PdS (space group P6_3/mmc), (0001) in-plane biaxial strain of -2%
functional: PBEsol
remark: without LO-TO splitting
maximum zone-center phonon frequency (no LO-TO splitting): 229 1/cm
measured: unstrained PdS (tetragonal PdS, P42/m): highest zone-centre phonon 400.1 cm⁻¹ (ceramic, 10 K, Raman scattering)

K2Al2S3Te (space group C2)
functional: PBEsol
remark: without LO-TO splitting
maximum zone-center phonon frequency (no LO-TO splitting): 441 1/cm